Q: What does LDA give for ramsdellite TiO2 (space group Pnma)?
A: The volume is 10.9 Å³ per atom.
As measured, it has a volume of 11.43 Å³/atom (diffraction).

Task: estimate the r²SCAN result for CeS2 (space group #225).
Answer: volume 23.5 Å³ per atom
As measured, CeS2 (Pnma) has a volume of 22.42 Å³/atom (diffraction).